Computed values

With DFT (r2SCAN), we obtain for PtAg3 in R-3m a formation energy of -0.04 eV per atom. Calculations on KOH·2H2O in Pmm2 with hybrid DFT (HSE06) yield a calculated VBM–CBM gap of 6.21 eV. Calculations on K5NaP2 in P-6m2 with evGW0 from r²SCAN yield a minimum vertical QP gap in eigenvalue-only self-consistent GW with fixed W (evGW0) of 1.30 eV. Calculations on Ba2PtHfO6 in Fm-3m with HSEsol yield a volume of 13.3 Å^3/atom. Experimentally, AsI3 (R-3) has a volume of 40.19 Å³/atom (diffraction). Calculations on arsenic(III) iodide in P-1 with r²SCAN+D4 yield a volume of 39.4 Å^3/atom. Calculations on Zr5CSb3 in P6_3/mcm with DFT (r2SCAN) yield a ρ_calc of 7.70 g/cc, a cohesive energy of 5.74 eV per atom and a DOS at the Fermi level of 0.69 per eV per atom. Calculations on Tl2SCl6 in Fm-3m with a fit to the RPA's screening (on r²SCAN's bands) yield a screening wave vector of 1.25 Å⁻¹. With DFT (r2SCAN), we obtain for Sr2MnP2 in Cmc21 a magnetic moment of 0.00 μB/atom. Calculations on LiAlVO3 in C2 with DFT (r2SCAN) yield a formation energy of -2.69 eV per atom. Calculations on PbBiCu4FeS6 in Pmc2_1 with r²SCAN linear response, mean field yield a Néel temperature in the mean-field approximation (linear response) of 699 K. With r²SCAN+rVV10, we obtain for RbCrI3 in Pnma a calculated VBM–CBM gap of 0.26 eV. Calculations on EuTaWO6 in P4mm with DFT (r2SCAN) yield a volume of 13.4 Å^3/atom. With r²SCAN+U, we obtain for CuMnF6 in P-1 a ρ_calc of 4.18 g/cc and a formation energy with respect to competing phases of -58 meV atom⁻¹. With DFT (r2SCAN), we obtain for Mo4CuAs4 in I4/m a volume of 16.5 Å^3/atom. With r²SCAN+U, we obtain for Cs7Ni2Cl11 in C2/m a ρ_calc of 3.63 g/cc. Calculations on YMgSn in I4/mmm with DFT (r2SCAN) yield a volume of 25.6 Å^3/atom.